First-principles data

- Pd₂Si₂Y (space group I4/mmm): LAK V/N 17 A^3/atom
- ordered Hf₀.₂₅Ti₀.₇₅O₂ (space group P2), (001) in-plane biaxial strain of +1.5%: DFT (PBE) V/N 11 A^3/atom
- double perovskite Ba₂NbO₆Y, (111) in-plane biaxial strain of +1%: LAK V/N 16 A^3/atom; vs lab value: unstrained Ba2NbO6Y (Fm-3m): volume = 14.99 Å³/atom (diffraction)
- MgO₂Sn (space group P4mm): optB88-vdW V/N 18 A^3/atom